CaAlTaO$_5$ (#15) by r2SCAN => static dielectric constant 27.2
ordered Cs$_{0.2}$Rb$_{0.4}$K$_{0.4}$H (#12) by HSE06 => formation energy -0.19 eV per atom
CaIrRhO$_6$ (#149) by HSE06 (remark: doubtful) => formation energy -1.18 eV per atom
Cs$_2$Zn$_2$SnTe$_4$ (#12) by LDA => volume 33.7 Å³ per atom
Rb$_6$OTe$_2$ (#225) by N12 (remark: doubtful) => mean electronic relative permittivity 4.309, long-wavelength refractive index (mean over directions) 2.076
RbCuC2 (P4/mmm) by PBEsol => calculated smallest direct gap 1.853 eV
ordered MgS$_{0.5}$Te$_{0.5}$ (#160), +4.5% shear strain between [1-100] and [0001] by r2SCAN (remark: without LO-TO splitting) => highest zone-center phonon 373 cm⁻¹
ordered Cd$_{0.5}$Zn$_{0.5}$Se$_{0.5}$Te$_{0.5}$ (#25) by r2SCAN (remark: without LO-TO splitting) => highest zone-center phonon 180 cm⁻¹
RbLaSe$_2$ (#166) by MS2 => volume 34.0 Å³ per atom; vs experimental value: volume = 33.60 Å³/atom (153 K, diffraction)
L12 TaRh$_3$ by TM => volume 14.4 Å³ per atom; vs experimental value: volume = 14.38 Å³/atom (diffraction)
CaMnF6 (R-3), +1.5% biaxial strain in the (0001) plane by SevenNet-l3i5 (machine-learned potential) => energy relative to the unstrained cell 0.027 meV/atom, mean in-plane stress, positive in tension 0.024 GPa
MgCaScIn (#216) by HSE06 => elastic constant C44 49.86 GPa, Poisson's ratio (Hill average) 0.230, longitudinal speed of sound in a polycrystal 4.874 km/s, transverse speed of sound in a polycrystal 2.888 km/s, elastic Debye temperature 323.9 K
ordered In$_{0.5}$Ga$_{0.5}$S$_{0.25}$Te$_{0.75}$ (#156) by LDA => formation energy -0.38 eV per atom
AuCu$_2$SbS$_4$ (#121), +1% uniaxial strain along [001] by HSE06 (remark: doubtful) => calculated smallest direct gap 0.536 eV
Hg4MgSe4Te (Imm2) by PBEsol => volume 29.5 Å³ per atom
MgAgCl$_3$ (#162) by r2SCAN-L => formation energy -1.46 eV per atom